Q: What does PBE0 give for tungsten oxytetrachloride (I4) (remark: without LO-TO splitting)?
A: The ω_max(Γ) is 897 cm⁻¹.

Q: What does revPBE give for pyrochlore yttrium dititanate (Fd3̄m) (remark: without LO-TO splitting)?
A: The ω_max(Γ) is 737 cm⁻¹.

Q: What does r²SCAN+rVV10 give for scheelite-type strontium molybdate (I4₁/a) (remark: without LO-TO splitting)?
A: The ω_max(Γ) is 905 cm⁻¹.
Measurements on SrMoO4 (I41/a) find a highest zone-centre phonon of 886 cm⁻¹ (powder, FT-Raman).

Task: estimate the DFT (LDA) result for cubic double perovskite barium magnesium tungstate (remark: without LO-TO splitting).
Answer: ω_max(Γ) 825 cm⁻¹
As measured, it has a highest zone-centre phonon of 813 cm⁻¹ (powder, Raman).

Task: estimate the revTPSS result for B1 manganese(II) oxide (remark: without LO-TO splitting).
Answer: ω_max(Γ) 288 cm⁻¹
Experiment gives it a highest zone-centre phonon of 293.6 cm⁻¹ (rhombohedrally distorted rock salt, type-II antiferromagnetic, single crystal, 4.3 K, inelastic neutron scattering).

Task: estimate the PBE0 result for silver tungstate (Pnn2) (remark: without LO-TO splitting).
Answer: ω_max(Γ) 925 cm⁻¹
In the lab, Ag2WO4 (Fd-3m) shows a highest zone-centre phonon of 912 cm⁻¹ (powder, micro-Raman).

Q: What does r²SCAN0 give for NaCl-type strontium selenide (remark: without LO-TO splitting)?
A: The ω_max(Γ) is 139 cm⁻¹.
When it is measured, the zone-centre TO phonon is 141 cm⁻¹.

Q: What does PET-OMat, harmonic, on a structure that the potential relaxed and DFT didn't give for perovskite TiYO₃ (remark: without LO-TO splitting)?
A: The ω_max(Γ) is 507 cm⁻¹.
In the lab, it shows a highest zone-centre phonon of 650 cm⁻¹ (single crystal, 80 K, polarized Raman scattering).

Task: estimate the revTPSS result for Nb3Br8 (R-3m) (remark: it relaxed far from the starting structure; without LO-TO splitting).
Answer: ω_max(Γ) 306 cm⁻¹
Experimentally, Nb3Br8 (R-3m) has a highest zone-centre phonon of 310 cm⁻¹ (300 K, polarized Raman scattering).

Task: estimate the SCAN result for hexagonal close-packed zinc (remark: without LO-TO splitting).
Answer: ω_max(Γ) 133 cm⁻¹
Experimentally, it has a highest zone-centre phonon of 4.57 THz (hcp, 80 K, Γ3+ mode).

Task: estimate the PBE0 result for galena (PbS) (Fm-3m) (remark: without LO-TO splitting).
Answer: ω_max(Γ) 29 cm⁻¹
Measurements on it find a highest zone-centre phonon of 65 cm⁻¹ (at 300 K).

Q: What does vdW-DF3-opt2 give for rock-salt titanium nitride (remark: without LO-TO splitting)?
A: The ω_max(Γ) is 530 cm⁻¹.

Task: estimate the revPBE+D3 result for cesium hexafluorohafnate (P3̄m1) (remark: without LO-TO splitting).
Answer: ω_max(Γ) 552 cm⁻¹

Q: What does rev-vdW-DF2 give for beta-potassium chromate (remark: without LO-TO splitting)?
A: The ω_max(Γ) is 947 cm⁻¹.

Task: estimate the optB86b-vdW result for MnCoNiLi₃O₆ (C2) (remark: without LO-TO splitting).
Answer: ω_max(Γ) 577 cm⁻¹

Q: What does revPBE+D3 give for diamond-cubic germanium (remark: without LO-TO splitting)?
A: The ω_max(Γ) is 292 cm⁻¹.
Measurements on it find a highest zone-centre phonon of 301 cm⁻¹ (Raman spectroscopy).

Task: estimate the r²SCAN+D4 result for CsCl-type TlBr (Pm-3m) (remark: without LO-TO splitting).
Answer: ω_max(Γ) 35 cm⁻¹
Experiment gives it a zone-centre TO phonon of 43 cm⁻¹ (table mostly at 300 K).

Task: estimate the optB88-vdW result for tetragonal bismuth oxychloride (P4/nmm) (remark: without LO-TO splitting).
Answer: ω_max(Γ) 462 cm⁻¹

Q: What does PET-OMAD, harmonic, on a structure that the potential relaxed and DFT didn't give for rock-salt lithium iodide (remark: without LO-TO splitting)?
A: The ω_max(Γ) is 156 cm⁻¹.
Experimentally, LiI (Fm-3m) has a highest zone-centre phonon of 144 cm⁻¹ (film, far-infrared transmission).

Q: What does vdW-DF3-opt2 give for rubidium hexafluorozirconate (P3̄m1) (remark: without LO-TO splitting)?
A: The ω_max(Γ) is 569 cm⁻¹.

Q: What does hybrid DFT (HSE06) give for orthorhombic neodymium gallate (remark: without LO-TO splitting)?
A: The ω_max(Γ) is 697 cm⁻¹.

Q: What does vdW-DF3-opt2 give for KF (Fm-3m) (remark: without LO-TO splitting)?
A: The ω_max(Γ) is 194 cm⁻¹.
As measured, KF (Fm-3m) has a highest zone-centre phonon of 185.8 cm⁻¹.

Task: estimate the PBE0 result for ZrSiS (P4/nmm) (remark: without LO-TO splitting).
Answer: ω_max(Γ) 348 cm⁻¹
When it is measured, the highest zone-centre phonon is 347 cm⁻¹ (tetragonal PbFCl-type, single crystal, 300 K, Raman spectroscopy).

Task: estimate the r²SCANh result for zinc-blende BP (F-43m) (remark: without LO-TO splitting).
Answer: ω_max(Γ) 833 cm⁻¹
Experiment gives it a highest zone-centre phonon of 794 cm⁻¹ (zinc blende, 300 K, Raman scattering).

Task: estimate the optB86b-vdW result for Nb2AlC MAX phase (P63/mmc) (remark: without LO-TO splitting).
Answer: ω_max(Γ) 640 cm⁻¹

Task: estimate the optB88-vdW result for Cu3N (Pm-3m) (remark: without LO-TO splitting).
Answer: ω_max(Γ) 634 cm⁻¹
Measurements on Cu3N (cubic anti-ReO3, Pm-3m) find a highest zone-centre phonon of 629.1 cm⁻¹ (film, FTIR reflectivity and transmissivity).

Task: estimate the BEEF-vdW result for rock-salt sodium chloride (Fm3̄m) (remark: without LO-TO splitting).
Answer: ω_max(Γ) 156 cm⁻¹
As measured, NaCl (Fm-3m) has a highest zone-centre phonon of 164 cm⁻¹ (film, far-infrared transmission).

Q: What does hybrid DFT (HSE06) give for K3YF6 (P21/c) (remark: without LO-TO splitting)?
A: The ω_max(Γ) is 460 cm⁻¹.

Q: What does B3LYP give for cubic indium phosphide (F4̄3m) (remark: without LO-TO splitting)?
A: The ω_max(Γ) is 287 cm⁻¹.
In experiments on it, the highest zone-centre phonon is 306.9 cm⁻¹ (zinc blende (B3), confocal micro-Raman).

Q: What does r²SCAN+rVV10 give for skutterudite cobalt triarsenide (remark: without LO-TO splitting)?
A: The ω_max(Γ) is 325 cm⁻¹.

Task: estimate the HSEsol result for calomel (mercurous chloride) (remark: without LO-TO splitting).
Answer: ω_max(Γ) 283 cm⁻¹
Measurements on it find a highest zone-centre phonon of 270 cm⁻¹ (A1g symmetric Hg-Cl stretch, Raman).

Task: estimate the PET-OMAD, harmonic, on a structure that the potential relaxed and DFT didn't result for zinc-blende GaP (F-43m) (remark: without LO-TO splitting).
Answer: ω_max(Γ) 347 cm⁻¹
Experiment gives it a highest zone-centre phonon of 365 cm⁻¹ (zincblende, quoted experimental phonon frequency).